First-principles data

Within DFT (PBEsol), TiTaFeRh (F$\bar{4}$3m, #216) is found to have a B$_0$ of 216 GPa.
ordered In$_{0.5}$Al$_{0.5}$P$_{0.5}$Sb$_{0.5}$ (P3m1, #156) was studied in PBEsol+D3(BJ), where its density of states within about 0.2 eV of the Fermi energy equals 0.116 states/eV per atom.
CaSbO3 (C2/m) was studied in DFT-LDA, where its average electron effective mass equals 0.47 m0.
PdTl$_2$F$_6$ (P$\bar{3}$m1, #164) was studied in LAK, where its computed direct band gap equals 2.054 eV.
Within DFT (PBEsol), Pt$_2$CuZn (Pmmm, #47) is found to have a density of states within about 0.2 eV of the Fermi energy of 0.357 states/eV per atom, an average Fermi velocity of 7.149 10⁵ m/s, a Voigt–Reuss–Hill shear modulus of 69.54 GPa, a VRH Young's modulus of 188.2 GPa, a ΔE (vs. I4/mmm phase) of 7.03 meV atom⁻¹ and a polycrystalline Poisson's ratio ν (Hill average) of 0.354.
ordered Ba$_{0.5}$Sr$_{0.5}$SnCl$_6$ (R$\bar{3}$m, #166) was studied in PBEsol0, where its computed bandgap energy equals 4.4 eV.
TiCuAl (Imma, #74) was studied in DFT (PBEsol), where its density of states within about 0.2 eV of the Fermi energy equals 0.822 states/eV per atom, its spin polarisation in the vicinity of the Fermi level equals -17.19 % and its largest local spin magnetic moment μ$_{spin}$ equals 0.718 μB.
Pb4Ga4GeS12 (P-421c) was studied in DFT (PBEsol), where its volume per atom equals 23 Å³/atom. As measured, Pb4Ga4GeS12 (P-421c) has a volume of 23.43 Å³/atom (293 K, diffraction).